Computed values

When monoclinic TiO is calculated with PBEsol+U, the calculated band gap is 0.00 eV.
We ran HSE06@PBE on Ag<sub>2</sub>ClBr (No. 166) and found that its calculated band gap is 2.05 eV.
When brookite TiO<sub>2</sub> (No. 61) (-3% uniaxial strain along [001], other dimensions held) is calculated with HSE06, the calculated band gap is 3.78 eV. Experimentally, unstrained TiO2 (brookite, Pbca) has a band gap of 3.2 eV (direct).
When BaSrZrTiO<sub>6</sub> (No. 84) is calculated with B3LYP, the calculated band gap is 4.28 eV.
We ran rSCAN on TaMoS4 (Cm) (+1.5% biaxial strain in the (100) plane) and found that its calculated band gap is 0.00 eV.
We ran mBJ on Pb<sub>2</sub>ZrTiO<sub>6</sub> (No. 160) and found that its calculated band gap is 3.18 eV.
We ran GW (G₀W₀@LDA) on InAlSb2 (P-4m2) and found that its calculated band gap is 1.20 eV.
We ran r2SCAN on HfZrV2Si4 (Pmm2) (at 5 GPa) and found that its calculated band gap is 0.00 eV.
When wurtzite AlN (P63mc) (+2% uniaxial strain along [0001], other dimensions held) is calculated with GLLB-SC, the calculated band gap is 6.19 eV. Measurements on unstrained AlN (wurtzite, P63mc) find a band gap of 6.28 eV (300 K).
We ran WC on TiSiC2 (R3m) and found that its calculated band gap is 1.24 eV.
We ran r2SCAN on CsCl-type RuSi (Pm-3m) (-4.5% uniaxial strain along [001]) and found that its calculated band gap is 0.00 eV. When unstrained RuSi (P213) is measured, the band gap is 0.26 eV (electrical transport).
We ran B3LYP on KRbSeBr<sub>6</sub> (No. 119) and found that its calculated band gap is 2.99 eV.
When Y3Sc2InN6 (P3m1) is calculated with PBEsol, the calculated band gap is 0.42 eV.
When NaW2S4 (P2/m) is calculated with PBE, the calculated band gap is 0.00 eV.
When SnGeSiN<sub>4</sub> (No. 11) (-1% biaxial strain in the (001) plane) is calculated with HSE06@PBE, the calculated band gap is 3.36 eV.
When CrTaO<sub>4</sub> (No. 109) (+1% biaxial strain in the (001) plane) is calculated with PBEsol, the calculated band gap is 0.85 eV. Experiment gives unstrained CrTaO4 (alloy, P42/mnm) a band gap of 2.82 eV (UV-vis diffuse reflectance).
We ran mBJ on Ce<sub>2</sub>HfO<sub>6</sub> (No. 164) and found that its calculated band gap is 1.94 eV.
When InGe<sub>2</sub>TaO<sub>6</sub> (No. 123) is calculated with HSE06@PBE, the calculated band gap is 2.11 eV.
We ran r²SCANh on BaSr<sub>2</sub>O<sub>3</sub> (No. 164) (P-3m1 order with 17% unlike pairs) and found that its calculated band gap is 3.61 eV.
We ran PBE on Pb<sub>3</sub>Sc<sub>2</sub>O<sub>5</sub>F<sub>2</sub> (No. 139) and found that its calculated band gap is 2.39 eV.
We ran PBE on HfSnSi2O8 (I-4m2) (+1% biaxial strain in the (110) plane) and found that its calculated band gap is 2.66 eV.
We ran LDA on Zr<sub>2</sub>CoCu (No. 6) (+1.5% uniaxial strain along [001]) and found that its calculated band gap is 0.00 eV.
We ran GW (G₀W₀@LDA) on 2H-SnS<sub>2</sub> (No. 164) and found that its calculated band gap is 2.04 eV. Experiment gives SnS2 (P-3m1) a band gap of 2.3 eV (hexagonal).
When InGaAsSb (No. 8) is calculated with WC, the calculated band gap is 0.00 eV.